Q: What does rSCAN give for tetragonal Si5Sn [#119]?
A: The me* is 0.29 m0.

Task: estimate the GGA-PBE result for the (100) surface of orthorhombic PdSn [#62] (d_slab = 9.3 Å).
Answer: vacuum work function 4.26 eV

Q: What does DFT-LDA give for the (11-20) surface of SnSiGe2 [R3m] (4.1 Å film, hydrogen-capped)?
A: The valence band maximum below the vacuum level is 5.09 eV.

Task: estimate the GGA-PBE result for the (111) surface of CaF2-type CoSi2 (d_slab = 15.3 Å).
Answer: vacuum work function 5.12 eV
As measured, CoSi2 (Fm-3m) has a work function of 4.77 eV (photoemission in ultrahigh vacuum).

Q: What does r²SCAN+rVV10 give for monoclinic ordered Sn0.2Ge0.8Se0.2Te0.8 [#8]?
A: The lattice parameter a is 7.239 Å, the lattice parameter b is 4.178 Å and the lattice parameter c is 18.25 Å.

Q: What does GGA-PBEsol give for Ag-site Au (AuAg) in tetragonal AgW4 [#139] (1/5 substitution)?
A: The energy of substitution is -0.77 eV.

Q: What does DFT-LDA give for orthorhombic AlIn2P2Sb [#44]?
A: The calculated largest energy gap near the Fermi level is 0.315 eV and the calculated E_LUMO − E_HOMO is 0.315 eV.

Q: What does PET-OMat-S (machine-learned potential) give for a substitutional Ge impurity (GeAs) in orthorhombic As (1/24 substitution) (remark: doubtful: it includes the strain energy of another functional's geometry)?
A: The energy of substitution is 0.45 eV.

Task: estimate the GGA-PBE result for a neutral H vacancy (VH) in tetragonal BrHSr [#129] (24-site supercell).
Answer: total spin moment per cell 1 μB and largest atomic spin magnetic moment 0.037 μB

Task: estimate the GGA-PBEsol result for InAlPAs [R3m].
Answer: lattice parameter a 4.088 Å and lattice parameter c 19.95 Å

Q: What does PET-MAD-S 1.6+D3(BJ) (machine-learned potential) give for cubic SrF2 [Fm-3m]?
A: The cell volume per atom is 16.1 Å³/atom.
Measurements on it find a volume of 15.54 Å³/atom (diffraction).

Q: What does GGA-PBEsol give for CsRbSnI6 [F-43m]?
A: The density ρ is 4.783 g/cm3, the average nearest-neighbor distance ⟨dNN⟩ is 3.136 Å, the lattice parameter a is 11.51 Å, the avg. distance from Cs to its 12 NNs is 4.070 Å and the avg. distance from Rb to its 12 NNs is 4.070 Å.

Q: What does HSE give for the (11-20) surface of trigonal ordered ZnS0.5Te0.5 [#156] (d_slab = 6.1 Å)?
A: The valence band maximum below the vacuum level is 6.16 eV.

Q: What does r²SCAN give for CrTiN2 [R-3m]?
A: The lattice parameter a is 2.993 Å and the lattice parameter c is 14.20 Å.

Task: estimate the optB88-vdW result for a neutral Ge vacancy in α-GeTe [R3m] (32-atom cell, Te-rich).
Answer: E_f 0.76 eV

Task: estimate the r²SCAN result for monoclinic BiGaTe3 [#12] (remark: doubtful: the result may have an error that comes from the set-up or the analysis).
Answer: avg. distance from Ga to its 6 NNs 3.035 Å

Q: What does vdW-DF-C09 give for the (001) surface of galena (PbS) [Fm-3m] (8.9 Å film)?
A: The calculated band-gap energy is 1.00 eV.
In the lab, bulk PbS (Fm-3m) shows a band gap of 0.41 eV (bulk).

Task: estimate the MACE-MPA-0 (machine-learned potential) result for N-site C (CN) in hexagonal N2NbZr [#187] (1/18 substitution).
Answer: energy of substitution 1.49 eV

Q: What does GGA-PBE give for a sheet of Bi2GeTe4 (remark: doubtful)?
A: The valence band maximum below the vacuum level is 4.61 eV.

Task: estimate the PET-OMat-S (machine-learned potential) result for rhombohedral ordered In0.4Al0.6P0.4As0.6 [#160].
Answer: frequency of the lowest Γ-point optical mode (negative values denote imaginary frequencies) 37.64 cm⁻¹

Task: estimate the GGA-PBE result for the (001) surface of cubic AlNi [#198] (d_slab = 6.9 Å).
Answer: surface formation energy 1.77 J/m^2

Q: What does GGA-PBE give for a sheet of ZrSeTe [P3m1] (3 layers)?
A: The average DOS within approximately ±0.2 eV of the Fermi level is 0.242 states/eV per atom.

Task: estimate the revPBE result for cubic Ag3Cl4Cu [#215].
Answer: highest phonon frequency at q = 0 for the cell used in the calculation 209.6 cm⁻¹ and alloy formation enthalpy from the F-43m parent compounds CuCl and AgCl 3.848 meV/atom

Task: estimate the SevenNet-l3i5 (machine-learned potential) result for Al-site Sn (SnAl) in rhombohedral AlInTe3 [#148] (1/6 substitution).
Answer: energy of substitution 0.61 eV

Task: estimate the PBE0 result for a neutral O vacancy (VO) (next to 2 Ge and 1 Ti) in orthorhombic ordered Hf0.5Ti0.5GeO4 [#71] (36-site supercell).
Answer: calculated E_LUMO − E_HOMO 2.106 eV

Task: estimate the WC result for hexagonal As4Be3La2 [#187].
Answer: average DOS within approximately ±0.4 eV of the Fermi level 0.215 states/eV per atom

Task: estimate the GLLB-SC result for the (11-20) surface of rhombohedral ordered Sn0.5Ge0.5Se0.5Te0.5 [#160] (d_slab = 4.2 Å).
Answer: calculated Eg^dir 1.663 eV

Q: What does GGA-PBEsol give for the (11-20) surface of trigonal AlGa2N3 [#156] (d_slab = 6.3 Å)?
A: The valence band maximum below the vacuum level is 5.83 eV.

Task: estimate the PBE0 result for a sheet of In2SeS [P-3m1] (2 layers).
Answer: calculated band-gap energy 2.59 eV

Task: estimate the PET-MAD-S 1.6 (machine-learned potential) result for the (010) surface of orthorhombic CNZr4 [#65] (d_slab = 15.3 Å).
Answer: surface formation energy 2.14 J/m^2

Task: estimate the r²SCAN+D3(BJ) result for a sheet of monoclinic As2Se3 [#12] (1-layer).
Answer: valence band maximum below the vacuum level 5.22 eV

Q: What does PET-MAD-S 1.6 (machine-learned potential) give for rhombohedral AlInS3 [#155]?
A: The enthalpy of formation is -0.97 eV atom⁻¹.